Formula & Symmetry & Case & Theory & Remark & Mean atomic volume [A^3/atom] & measured \\
\hline
h-BN-type zinc oxide & - & - & PET-MAD-S 1.6 (machine-learned potential) & - & 11.3 & ZnO (P63mc): volume 11.80 Å³/atom (diffraction) \\
cubic SmIr$_3$B & Pm-3m & - & r²SCAN & - & 15.2 & - \\
Au4Si & I4/m & - & PET-OMAD-S (machine-learned potential) & - & 16.6 & - \\
orthorhombic copper manganese tin sulfide & Fmm2 & - & r²SCAN & - & 20.3 & - \\
monoclinic C$_2$H$_6$Zn & P2$_1$/c & at 2 GPa & HSE06+D3 & - & 8.5 & - \\
Sr2SnO4 & P42/ncm & - & rigid-ion Morse (force field) & doubtful & 15.0 & - \\
monoclinic InAl$_2$GaSb$_3$As & Pm & biaxial ε$_∥$ = +2%, (001) plane & r²SCAN & - & 29.8 & - \\
monoclinic HfZrTa$_4$Mo$_2$C$_6$ & Pm & biaxial ε$_∥$ = +0.75%, (010) plane & HSE06 & - & 12.4 & - \\
tetragonal Ta$_4$VMn$_5$ & P4/mmm & biaxial ε$_∥$ = -1%, (001) plane & HSE06 & - & 13.4 & - \\
monoclinic C$_6$H$_6$N$_2$OS$_2$ & P2$_1$ & at 1 GPa & vdW-DF2 & - & 11.2 & C6H6N2OS2 (P21) at ambient pressure: volume 11.79 Å³/atom (203 K, diffraction) \\
trigonal RaIrPtO$_6$ & P-31c & - & PBEsol & - & 15.5 & - \\
trigonal InAlAs$_2$ & P3m1 & biaxial ε$_∥$ = -2%, (11-20) plane & LAK & - & 25.9 & - \\